Computed values

When Mg2SrN2 in P-3m1 is calculated with DFT-r2SCAN, the volume is 14 Å³ per atom. We ran DFT-r2SCAN on BeSi2O5 in Pnma and found that its density is 3.38 g/cm³, its energy above competing phases is 147 meV/atom and its cohesive energy is 6.29 eV/atom. We ran DFT-r2SCAN on Fe2CoRh in P4/mmm and found that its shear modulus is 100 GPa and its Young's modulus is 258 GPa. We ran DFT-HSE06 on Sn3TiO8 in Immm and found that its theoretical band gap is 3.8 eV. We ran Meep, on r2SCAN with the gap of HSE06 on BiDy3K4S8 in R-3m and found that its wire-grid extinction ratio at 193 nm is 25.8 dB and its wire-grid transmittance at 193 nm is 29 %. We ran DFT-PBEsol on OsScGe in P-62m and found that its shear modulus is 90 GPa and its Young's modulus is 231 GPa. We ran DFT-r2SCAN on a (2 1 -1)-oriented Ta2Zr3Hf2HgO16 surface in P1 and found that its surface energy is 1.0 J/m². We ran r2SCAN+rVV10 on NaK2SbSeS3 in Cm and found that its hydrostatic piezoelectric coefficient is 10.9 pC/N, its largest piezoelectric shear coefficient is 78.5 pC/N and its largest coupling of a shear thickness vibration is 32.8 %. We ran DFT-r2SCAN on SnBaTe2 in R-3m and found that its magnetic moment is 0.0 μB per atom. We ran DFT-HSE06 on Tm4B6O15 in C2/c (remark: 4f levels left out) and found that its theoretical band gap is 7.5 eV. When Hf4Ni4Ga2SbAs in Pm is calculated with DFT-r2SCAN, the formation energy is -0.7 eV per atom. When antifluorite lithium sulfide in Fm-3m is calculated with DFT-r2SCAN, the density is 1.66 g/cm³, the energy above competing phases is -790 meV/atom and the cohesive energy is 3.54 eV/atom. Measurements on it find a density of 1.64 g/cm³ and a cohesive energy of 247.9 kcal/mol (experimental atomization energy per formula unit). When NiFeSi4 in I41/amd is calculated with DFT-r2SCAN, the density is 4.93 g/cm³, the energy above competing phases is 25 meV/atom, the cohesive energy is 4.96 eV/atom and the states at Fermi level is 0.32 per eV per atom. We ran DFT-r2SCAN on AlVO4 in P2/c and found that its electronic permittivity by r2SCAN is 6.27. We ran DFT-r2SCAN on gamma-tellurium dioxide in P212121 and found that its volume is 16 Å³ per atom. In experiments on TeO2 (P212121), the volume is 15.23 Å³/atom (diffraction). We ran DFT-r2SCAN on Be2Sn2As3P in C2 and found that its volume is 22 Å³ per atom. We ran HSE06+D3 on germanium diselenide (GeSe2) in Ibam and found that its theoretical least direct gap is 1.98 eV, its theoretical band gap with spin-orbit coupling is 1.49 eV, its density is 4.67 g/cm³ and its energy above competing phases is 46 meV/atom. Measurements on GeSe2 (P21/c) find a band gap of 2.74 eV (at an unstated temperature). Measurements on GeSe2 (amorphous, glass) find an optical gap of 2.24 eV (approximate). Measurements on GeSe2 (layered, α-GeS2 type, P21/c) find a density of 4.39 g/cm³. When ZnAg3Pd2 in P4/mmm (spin-orbit: if heavy) is calculated with DFT-r2SCAN, the phonon-limited resistivity at 300 K along the best direction in r2SCAN, with any correction for spin-orbit coupling is 2.39 μΩ cm, the ratio of the highest to the lowest resistivity by direction in r2SCAN, with any correction for spin-orbit coupling is 1.13, the phonon-limited resistivity at 77 K by Ziman's formula in r2SCAN, with any correction for spin-orbit coupling is 0.47 μΩ cm, the rise of the phonon-limited resistivity with temperature at 300 K in r2SCAN, with any correction for spin-orbit coupling is 0.352 % per K, the Drude lifetime of the electrons at 300 K is 37.1 fs and the plasma energy in r2SCAN is 7.14 eV. We ran DFT-r2SCAN on Mo7N8 in P2/m and found that its magnetic moment is 0.0 μB per atom. When Ti2Si2O7 in C2/m is calculated with r2SCAN+U, the formation energy is -3.1 eV per atom. When ScCaB4 in P6/mmm is calculated with DFT-r2SCAN, the volume is 11 Å³ per atom. When V6Ta3HfSi2 in P3m1 is calculated with DFT-PBEsol, the density is 10.31 g/cm³, the energy above competing phases is 69 meV/atom and the states at Fermi level is 1.05 per eV per atom. We ran DFT-r2SCAN on FeMn5As4 in C2/m and found that its shear modulus is 39 GPa and its Young's modulus is 99 GPa. When Bi3Ga8Sb5 in P1 is calculated with r2SCAN+rVV10, with independent particles, the film's extinction coefficient k at 365 nm is 2.48 and the film's refractive index n at 365 nm is 4.05.